First-principles data

According to GGA-PBEsol, Mg2Na2PAs in P4mm, no. 99 has a volume of 22 Å³/atom.
At the GGA-PBEsol level, CoSc2 in I4/mcm, no. 140 shows a volume of 18 Å³/atom. As measured, CoSc2 (I4/mcm) has a volume of 19.04 Å³/atom (diffraction).
At the r²SCAN level, Nb2Ti3Mn in R-3m shows a volume of 16 Å³/atom.
At the vdW-DF3-opt2 level, Ga6CuCdCa2 in C222, no. 21 shows a volume of 19 Å³/atom.
According to GGA-PBEsol, CrInO2 in R-3m, no. 166 has a volume of 13 Å³/atom.
According to HSE, ZrTi3Ta4Si4 in I4mm has a volume of 17 Å³/atom.
At the r²SCAN-L level, MgAlB4 in P6/mmm (1 + 1 superlattice) shows a volume of 9 Å³/atom.
According to GGA-PBEsol, Ga2Sc in P6/mmm, no. 191 has a volume of 17 Å³/atom. Experiment gives Ga2Sc (Imma) a volume of 18.06 Å³/atom (diffraction).
According to GGA-PBEsol, Sr2Y3ScO8 in Pmn21 has a volume of 14 Å³/atom.
According to EAM (force field), PtTi in P21/m, no. 11 (remark: doubtful) has a volume of 16 Å³/atom. Experiment gives PtTi (Pm-3m) a volume of 16.26 Å³/atom (diffraction).
At the GGA-PBEsol level, Co2ZrP2 in P-3m1, no. 164 (+2% strain applied along the [11-20] axis) shows a volume of 14 Å³/atom.
According to GGA-PBEsol, MnCoTe in F-43m (+3% uniaxial strain along [111]) has a volume of 16 Å³/atom.
At the r²SCAN-L level, Mg6SeO5 in P31m, no. 157 shows a volume of 13 Å³/atom.
According to r²SCAN, RbKH2F4 in I422, no. 97 (at a pressure of 2 GPa) has a volume of 14 Å³/atom.
According to TM, RuBiK2O6 in Fm-3m, no. 225 has a volume of 15 Å³/atom.
According to AM05, rhombohedral TiBaO3 (at a pressure of 5 GPa) has a volume of 12 Å³/atom. When TiBaO3 (R3m) at ambient pressure is measured, the volume is 12.85 Å³/atom (diffraction).